First-principles data

HSE predicts that Ba$_8$CrLa$_{15}$O$_{32}$ (space group R$\bar{3}$m) (remark: the magnetic order is undecided) has a largest atom-resolved magnetic moment of 2.59 μB and a saturation magnetization of 0.03 T.

HSE gives Ca$_5$MnO$_6$ (space group C2/m) a largest atom-resolved magnetic moment of 4.37 μB, a saturation magnetization of 0.00 T and an energy change from FM to the most stable non-FM ordering of -5 meV per magnetic atom.

r²SCAN predicts that BiO$_{22}$Sr$_4$V$_6$Zr (space group P1) (remark: the magnetic order is undecided) has a largest atom-resolved magnetic moment of 0.61 μB, a saturation magnetization of 0.02 T and an energy change from FM to the most stable non-FM ordering of 0.0 meV per magnetic atom.

r²SCAN predicts that Ba$_3$Ir$_2$NaO$_9$ (space group P6$_3$/mmc) (remark: the magnetic order is undecided) has a largest atom-resolved magnetic moment of 0.94 μB and a saturation magnetization of 0.00 T.

r2SCAN+rVV10 gives Gd7Ni2Te2 (space group Imm2) (remark: the magnetic order is undecided) a largest atom-resolved magnetic moment of 7.53 μB, a saturation magnetization of 2.16 T, an abs((N_↑ − N_↓)/(N_↑ + N_↓)) at E$_F$ of 5 % and an energy change from FM to the most stable non-FM ordering of 3 meV per magnetic atom.

r²SCAN predicts that B$_4$MnVW$_2$ (space group Pmm2) has a largest atom-resolved magnetic moment of 2.57 μB, a saturation magnetization of 0.41 T, an abs((N_↑ − N_↓)/(N_↑ + N_↓)) at E$_F$ of 8 % and an energy change from FM to the most stable non-FM ordering of 6 meV per magnetic atom.

r2SCAN+U gives cobalt metaborate (CoB$_2$O$_4$) (space group C2/c) a largest atom-resolved magnetic moment of 2.62 μB, a saturation magnetization of 0.00 T and an energy change from FM to the most stable non-FM ordering of -6 meV per magnetic atom.

r²SCAN predicts that B$_2$CCe (space group R$\bar{3}$m) has a largest atom-resolved magnetic moment of 0.61 μB, a saturation magnetization of 0.00 T, an abs((N_↑ − N_↓)/(N_↑ + N_↓)) at E$_F$ of 0.00 % and an energy change from FM to the most stable non-FM ordering of -10 meV per magnetic atom.

r²SCAN predicts that CuNi$_4$Tb (space group P$\bar{6}$m2) (remark: 4f moments left out) has a largest atom-resolved magnetic moment of 0.38 μB, a saturation magnetization of 0.18 T, an abs((N_↑ − N_↓)/(N_↑ + N_↓)) at E$_F$ of 53 % and an energy change from FM to the most stable non-FM ordering of 12 meV per magnetic atom.

r²SCAN predicts that AuRh$_2$Zr (space group P4/mmm) (remark: the magnetic order is undecided) has a largest atom-resolved magnetic moment of 0.20 μB, a saturation magnetization of 0.07 T, an abs((N_↑ − N_↓)/(N_↑ + N_↓)) at E$_F$ of 32 % and an energy change from FM to the most stable non-FM ordering of 2 meV per magnetic atom.

r²SCAN predicts that CaCu$_6$F$_2$O$_6$ (space group R$\bar{3}$m) has a largest atom-resolved magnetic moment of 0.45 μB, a saturation magnetization of 0.00 T, an abs((N_↑ − N_↓)/(N_↑ + N_↓)) at E$_F$ of 100 % and an energy change from FM to the most stable non-FM ordering of -31 meV per magnetic atom.

r²SCAN gives B$_2$CaCe$_2$N$_4$ (space group Immm) a largest atom-resolved magnetic moment of 0.36 μB, a saturation magnetization of 0.00 T and an energy change from FM to the most stable non-FM ordering of -7 meV per magnetic atom.

r2SCAN+rVV10 predicts that europium tribromide (EuBr$_3$) (space group Cmcm) (remark: the magnetic order is undecided) has a largest atom-resolved magnetic moment of 6.36 μB, a saturation magnetization of 0.60 T, an abs((N_↑ − N_↓)/(N_↑ + N_↓)) at E$_F$ of 86 % and an energy change from FM to the most stable non-FM ordering of 2 meV per magnetic atom.

r²SCAN gives spinel mercury thiochromite a largest atom-resolved magnetic moment of 2.80 μB, a saturation magnetization of 0.51 T and an energy change from FM to the most stable non-FM ordering of 12 meV per magnetic atom. In experiments on HgCr2S4 (Fd-3m), the ordered moment is 2.7 μB (for Cr, give or take 0.1, at 1.5 K, by neutron diffraction, on a powder) and the saturation moment per atom is 0.78 μB (spinel, in a saturating field, metamagnetic, spiral order in zero field).

r²SCAN predicts that CuMn$_4$Ti$_5$ (space group P4/mmm) (remark: the magnetic order is undecided) has a largest atom-resolved magnetic moment of 2.33 μB, a saturation magnetization of 0.00 T, an abs((N_↑ − N_↓)/(N_↑ + N_↓)) at E$_F$ of 0.00 % and an energy change from FM to the most stable non-FM ordering of -3 meV per magnetic atom.

r²SCAN predicts that ScNbGe (space group I4/mmm) has a largest atom-resolved magnetic moment of 0.18 μB, a saturation magnetization of 0.00 T, an abs((N_↑ − N_↓)/(N_↑ + N_↓)) at E$_F$ of 0.00 % and an energy change from FM to the most stable non-FM ordering of -4 meV per magnetic atom.

r2SCAN+U predicts that TlCrF4 (space group C2/c) has a largest atom-resolved magnetic moment of 2.37 μB, a saturation magnetization of 0.00 T and an energy change from FM to the most stable non-FM ordering of -5 meV per magnetic atom.

r2SCAN+rVV10 predicts that Gd$_5$Pb$_3$ (space group P6$_3$/mcm) has a largest atom-resolved magnetic moment of 7.40 μB, a saturation magnetization of 1.85 T, an abs((N_↑ − N_↓)/(N_↑ + N_↓)) at E$_F$ of 78 % and an energy change from FM to the most stable non-FM ordering of 31 meV per magnetic atom.

r²SCAN predicts that Ca$_{16}$NiO$_{32}$Si$_7$ (space group P1) (remark: the magnetic order is undecided) has a largest atom-resolved magnetic moment of 1.95 μB, a saturation magnetization of 0.07 T and an energy change from FM to the most stable non-FM ordering of 0.0 meV per magnetic atom.

r2SCAN+rVV10 predicts that BaMn$_2$O$_4$ (space group P2$_1$/c) has a largest atom-resolved magnetic moment of 3.08 μB, a saturation magnetization of 0.00 T and an energy change from FM to the most stable non-FM ordering of -131 meV per magnetic atom.

r2SCAN+rVV10 predicts that gadolinium zirconate pyrochlore has a largest atom-resolved magnetic moment of 6.86 μB, a saturation magnetization of 0.00 T and an energy change from FM to the most stable non-FM ordering of -2 meV per magnetic atom.

r²SCAN gives MnCu12Ga3 (space group P4/mmm) a largest atom-resolved magnetic moment of 3.94 μB, a saturation magnetization of 0.00 T, an abs((N_↑ − N_↓)/(N_↑ + N_↓)) at E$_F$ of 0.00 % and an energy change from FM to the most stable non-FM ordering of -22 meV per magnetic atom.

r²SCAN gives N$_2$ScTi$_2$ (space group P$\bar{3}$m1) a largest atom-resolved magnetic moment of 0.29 μB, a saturation magnetization of 0.00 T, an abs((N_↑ − N_↓)/(N_↑ + N_↓)) at E$_F$ of 0.00 % and an energy change from FM to the most stable non-FM ordering of -7.5 meV per magnetic atom.

r²SCAN gives Eu$_3$Ge$_5$ (space group Cmcm) (remark: the magnetic order is undecided) a largest atom-resolved magnetic moment of 6.77 μB, a saturation magnetization of 0.43 T, an abs((N_↑ − N_↓)/(N_↑ + N_↓)) at E$_F$ of 9 % and an energy change from FM to the most stable non-FM ordering of -2 meV per magnetic atom.